Calculations on Hf$_{2}$MoCo$_{6}$Al$_{3}$ in P4/mmm, #123 (same cell size and shape as Ti$_{2}$MoCo$_{6}$Al$_{3}$) with r2SCAN meta-GGA (remark: doubtful) yield a total magnetic moment per atom of 0.42 Bohr magnetons per atom. With HSEsol, we obtain for MnHg3Se4 in P-43m a total magnetic moment per atom of 0.62 Bohr magnetons per atom. Calculations on open-framework silicon (Si24) (under uniaxial strain of -0.8% in the [001] direction) with MS0 yield a V/N of 21.5 A^3/atom. When unstrained Si (Fd-3m) is measured, the volume is 20.02 Å³/atom (298 K, diffraction). With TPSSh, we obtain for Pb$_{5}$TaSb$_{3}$O$_{15}$ in P3m1, #156 a computed band-gap energy of 1.97 eV. Calculations on GaBP2 in P3m1 (-1.6% biaxial strain in the (11-20) plane) with v2-sregTM yield a computed band-gap energy of 0.00 eV. Calculations on NiPtTe$_{10}$ in C2/m, #12 (biaxially strained by -2% in the (001) plane) with r2SCAN meta-GGA yield a cell length a of 10.20 Å, a cell parameter along the b axis of 7.977 Å, a unit-cell parameter c of 9.793 Å, a theoretical density of 7.373 g/cm3, an average distance from each atom to its closest neighbor of 2.706 Å and a shortest Ni–neighbor distance in the first coordination shell of 2.613 Å. Calculations on Ba$_{2}$Ag$_{4}$InGe$_{3}$ in P$\bar{4}$m2, #115 (same cell size and shape as Ba$_{2}$Ag$_{4}$InSn$_{3}$) with PET-OMAD-S (machine-learned potential) yield a Voigt–Reuss–Hill shear modulus of 16.35 GPa, a Young's modulus (Voigt–Reuss–Hill average) of 42.29 GPa, an elastic stiffness coefficient c$_{11}$ of 57.19 GPa, an elastic stiffness coefficient c$_{12}$ of 13.12 GPa, an elastic stiffness coefficient c$_{13}$ of 28.87 GPa and an elastic stiffness coefficient c$_{33}$ of 53.57 GPa. With Stillinger-Weber (force field), we obtain for Cd5HgSe3Te3 in P3m1 (remark: without LO-TO splitting) a highest Γ-point phonon frequency of 241 cm^-1. With SevenNet-0 (machine-learned potential), we obtain for Nb$_{5}$W$_{4}$Co in P4/mmm, #123 (biaxially strained by -3% in the (100) plane) (remark: not the ground state) an E$_{strain}$ of 16.69 meV per atom and a half-trace of the in-plane stress tensor (compression negative) of -4.991 GPa. With r2SCAN meta-GGA, we obtain for Co$_{2}$PtPd in P4/nmm, #129 a V/N of 13.2 A^3/atom. Calculations on Cs$_{2}$PtF$_{6}$ (cesium hexafluoroplatinate(IV)) in Fm$\bar{3}$m, #225 with DFT (PBEsol) (remark: doubtful; without LO-TO splitting) yield a highest Γ-point phonon frequency of 575 cm^-1. In the lab, Cs2PtF6 (P-3m1) shows a highest zone-centre phonon of 590.7 cm⁻¹ (low-temperature Raman). With r2SCAN meta-GGA, we obtain for Pd5Ag2As in I4/mmm a mean density of states in a window of roughly ±0.2 eV centred on E$_{F}$ of 0.480 states/eV per atom. Calculations on Sr2InBi5 in Cmmm with r2SCAN+SOC yield a formation energy per atom of -0.49 eV/atom. Calculations on Cu$_{6}$ZnO$_{8}$ in Fm$\bar{3}$m, #225 (under uniaxial strain of -1.5% in the [111] direction) with r2SCAN meta-GGA yield a cell length a of 9.016 Å, a theoretical density of 5.209 g/cm3, an average distance from each atom to its closest neighbor of 1.897 Å, a shortest Cu–neighbor distance in the first coordination shell of 1.874 Å, a distance from Cu to its farthest first-shell neighbor of 1.895 Å and an avg. transverse strain ε$_{T}$ of 0.619 %. Calculations on RhSbSe$_{4}$ in C2/m, #12 with PBEsol+DMFT yield a largest screened d-shell local moment in the paramagnetic phase of 0.000 μB and a maximum equal-time d-shell moment of 1.223 μB. Calculations on LaOs2Zn2C in P4/mmm with mBEEF yield a V/N of 15.7 A^3/atom. Calculations on HfTi3O8 in Cm with PET-OMat-S+D3(BJ) (machine-learned potential) yield a V/N of 12.1 A^3/atom. With vdW-DF-cx, we obtain for LiCaLuF6 in P3 a computed minimum vertical band gap of 8.036 eV. Calculations on GeSc$_{2}$HfO$_{6}$ in P$\bar{6}$m2, #187 with DFT-LDA yield a computed band-gap energy of 0.00 eV. Calculations on C7H5Br2NO2 in P-1 with rVV10 (remark: doubtful) yield an average electron effective mass of 5.50 m0. With MACE-MPA-0 (machine-learned potential), we obtain for TiW2Ga3 in Cmmm (remark: without LO-TO splitting) a highest Γ-point phonon frequency of 294 cm^-1. Calculations on HfZr3S6Se2 in P3m1 with MACE-MPA-0 (machine-learned potential) (remark: doubtful: it includes the strain energy of another functional's geometry) yield a formation energy per atom of -1.47 eV/atom. With HSE06 hybrid DFT, we obtain for LaAlOSe$_{2}$ in P4/nmm, #129 a computed band-gap energy of 2.21 eV. Calculations on RuWO$_{5}$ in C2/c, #15 with DFT (PBEsol) yield a mean density of states in a window of roughly ±0.4 eV centred on E$_{F}$ of 0.549 states/eV per atom. With MACE-MPA-0 (machine-learned potential), we obtain for La2O2Cl5 in Cmmm (remark: doubtful: it relaxed to a cell whose proportions differ from the given one's by over 8%) a formation energy per atom of -1.90 eV/atom. With HSE06 hybrid DFT, we obtain for H$_{4}$SnNBr$_{3}$ in R3, #146 an average electron effective mass of 0.60 m0. With HSE06+D3, we obtain for antimonselite (antimony selenide) ([001], [010] shear strain component = +1.5%) a computed band-gap energy of 1.44 eV. Measurements on unstrained Sb2Se3 (orthorhombic, Pnma) find a band gap of 1.2 eV (0 K, approximate). With DFT (PBEsol), we obtain for VGaO$_{3}$ in R3c, #161 a formation energy per atom of -2.08 eV/atom. Calculations on Ba2PdNiSb2 in P-6m2 with GAM yield a formation energy per atom of -0.47 eV/atom. With r2SCAN meta-GGA, we obtain for BiTiF6 in R-3 (+1.5% uniaxial strain along [0001], other dimensions held) an average distance from each atom to its closest neighbor of 2.015 Å, a shortest Bi–neighbor distance in the first coordination shell of 2.281 Å and a distance from Bi to its farthest first-shell neighbor of 2.281 Å. Calculations on LiAgCrO$_{4}$ in I$\bar{4}$, #82 (under uniaxial strain of +3.6% in the [001] direction) with evGW@r2SCAN yield a photon energy at which the absorption coefficient reaches 10 μm⁻¹ of 5.716 eV, a power reflection coefficient at 589 nm of 9.541 %, a RI at 589 nm of 1.894, an extinction coefficient at 589 nm of 0.000, a RI at 193 nm of 1.933 and an extinction coefficient at 193 nm of 1.576. Calculations on TaMo$_{3}$S$_{5}$Te$_{3}$ in Pm, #6 with DFT-LDA yield a mean density of states in a window of roughly ±0.4 eV centred on E$_{F}$ of 0.366 states/eV per atom.